First-principles data

Calculations on copper hafnium zirconium selenide (Cu4HfZrSe6) (Pm) with MN15 yield a theoretical band gap of 2.62 eV.

Calculations on intermetallic Ta4VW (Pmmm) with DFT (PBEsol) yield a theoretical band gap of 0.00 eV.

Calculations on S4 Te2 V1 Zr2 (Cm) (+1.5% shear strain between [010] and [001]) with HSE06+D3(BJ) yield a theoretical band gap of 0.00 eV.

With MVS, we obtain for C10H14O4Pd (P-1) a theoretical band gap of 2.31 eV.

With HSE06+D3, we obtain for ZrS3 (Cmcm) a theoretical band gap of 1.87 eV. Measurements on ZrS3 (P21/m) find an optical gap of 2.0 eV (rounded literature value).

With MS0, we obtain for intermetallic PdNi2AgIn2 (Cmmm) a theoretical band gap of 0.00 eV.

With LMBJ, we obtain for yttrium(III) chloride (P63/m) a theoretical band gap of 5.04 eV.

Calculations on intermetallic URhIn (P-62m) with HSE06 hybrid DFT yield a theoretical band gap of 0.00 eV.

With DFT (PBEsol), we obtain for lithium lutetium osmium oxide (LiLu2OsO6) (P21/c) a theoretical band gap of 0.00 eV.

Calculations on intermetallic Ba2IrAu (R3m) (+1.2% biaxial strain in the (0001) plane) with DFT (PBEsol) yield a theoretical band gap of 0.00 eV.

Calculations on Hg2 Mn4 Se1 Te5 (Cm) with DFT (PBEsol) yield a theoretical band gap of 0.00 eV.

With HISS, we obtain for intermetallic NbRu4Al3 (Cmmm) (+0.8% biaxial strain in the (100) plane) a theoretical band gap of 0.00 eV.

With r2SCAN meta-GGA, we obtain for As2 Ba1 Hf1 O8 (P-3m1) a theoretical band gap of 4.58 eV.

Calculations on C2N2O6S2 (C2/c) (at 6 GPa) with HSE12s yield a theoretical band gap of 5.43 eV.

Calculations on Li4CaBi2 (R-3m) with mTASK yield a theoretical band gap of 1.79 eV.

With HSE06 hybrid DFT, we obtain for B6As5Sb (Pm) (-2% biaxial strain in the (100) plane) a theoretical band gap of 1.29 eV.

Calculations on Al2 As3 In4 Sb3 (P-4m2) with BLYP yield a theoretical band gap of 0.00 eV.

With HSEsol, we obtain for As2 Cs1 Ge2 K1 (P3m1) a theoretical band gap of 0.54 eV.

Calculations on C4 Pb7 Si1 (P3m1) with r2SCAN+rVV10 yield a theoretical band gap of 0.00 eV.

With HSE06 hybrid DFT, we obtain for Cs2BaZn2S4 (C2/m) a theoretical band gap of 3.30 eV.

With HSE06 hybrid DFT, we obtain for sodium silver aluminum fluoride (NaAg2AlF6) (Fm-3m) a theoretical band gap of 4.38 eV.

Calculations on cesium rubidium mercury telluride (CsRbHgTe) (P4/nmm) with GW (G₀W₀@r2SCAN) yield a theoretical band gap of 2.99 eV.

With HSE06 hybrid DFT, we obtain for Ge2 Si7 Sn5 (R3m) a theoretical band gap of 0.39 eV.

Calculations on As2 La8 S3 Sb3 (C2/m) (+1% uniaxial strain along [001], other dimensions held) with HSEsol+SOC yield a theoretical band gap of 0.00 eV.

Calculations on C3H9ClGe (P21/m) (at 4 GPa) with r2SCAN+D3(BJ) yield a theoretical band gap of 5.85 eV.

With LAK, we obtain for silver indium diselenide (P42/m) a theoretical band gap of 2.42 eV. In the lab, AgInSe2 (I-42d) shows a band gap of 1.2 eV (powder, optical band gap).

Calculations on As2 Pd4 Sb2 Zr3 (I-42m) with HSE06 hybrid DFT yield a theoretical band gap of 0.67 eV.

Calculations on Ba2 Br1 In1 O3 (P4/nmm) with DFT-LDA yield a theoretical band gap of 1.81 eV.

With r2SCAN meta-GGA, we obtain for TiTaCo2Al4 (Pmm2) (+0.75% biaxial strain in the (010) plane) a theoretical band gap of 0.00 eV.

With HSE06 hybrid DFT, we obtain for pyrite-type stannic oxide (+3.38% shear strain between [110] and [001]) a theoretical band gap of 2.60 eV. When unstrained SnO2 (phase not stated) is measured, the band gap is 3.6 eV (bulk, approximate).

With HSEsol, we obtain for zirconium indium silicide (Zr6InSi) (P-6m2) a theoretical band gap of 0.00 eV.

With HSE06 hybrid DFT, we obtain for C1 In2 S1 (I-42d) a theoretical band gap of 1.51 eV.